crystal & space group & method & volume [Å³/atom] & experiment \\
\hline
ICl$_3$ (iodine trichloride) & P-1 & r²SCAN+D3(BJ) & 29.9 & volume 30.47 Å³/atom (diffraction) \\
C$_{20}$H$_{14}$N$_2$S$_6$ & P2$_1$/c & PET-MAD-S 1.6+D3(BJ) (machine-learned potential) & 11.5 & volume 12.11 Å³/atom (271 K, diffraction) \\